Simulation summary

Na₂MnCl₄ (sodium manganese chloride) in Pbam by PBE → volume 23.2 Å³ per atom; vs measured: volume 22.66 Å³/atom (diffraction)
Na2Ba6BiSbO12 in R-3 by LDA → volume 16.4 Å³ per atom